orthorhombic potassium cyanide (space group No. 59) was studied in HSE06, where its computed E_gap equals 6.89 eV.
sodium carbide (space group No. 142) was studied in r2SCAN, where its computed E_gap equals 3.70 eV.
Cs2PoSeS (space group No. 12) was studied in r2SCAN, where its computed E_gap equals 0.71 eV.
Within HSE06, zinc tetracyanoplatinate (space group No. 111) is found to have a computed E_gap of 3.46 eV.
Within HSE06, KVTeO6 (space group No. 62) is found to have a computed E_gap of 3.48 eV.
Within G0W0 with spin-orbit coupling, Tl2Se3Cl2 (space group P2) is found to have a computed E_gap of 2.62 eV.
Within r2SCAN, tetragonal lithium metaborate is found to have a computed E_gap of 8.14 eV. In the lab, LiBO2 (P21/c) shows an optical gap of 7.56 eV (vacuum-UV transmission cutoff).
Within r²SCAN+rVV10, ZrTi(CN2)N2 (space group No. 156) is found to have a computed E_gap of 1.54 eV.
Within HSE06, Na2Ba4O3 (space group No. 21) is found to have a computed E_gap of 0.00 eV.
Within HSE06, lanthanum gallate (space group No. 74) is found to have a computed E_gap of 5.20 eV. When LaGaO3 (Pnma) is measured, the band gap is 4.4 eV.
Within DD-r²SCANH with spin-orbit coupling, RBBF (space group No. 167) is found to have a computed E_gap of 10.92 eV. In the lab, RbBe2(BO3)F2 (R32) shows an optical gap of 7.75 eV (UV absorption edge).
KY2CuO4 (space group P-3m1) was studied in HSE06, where its computed E_gap equals 4.04 eV.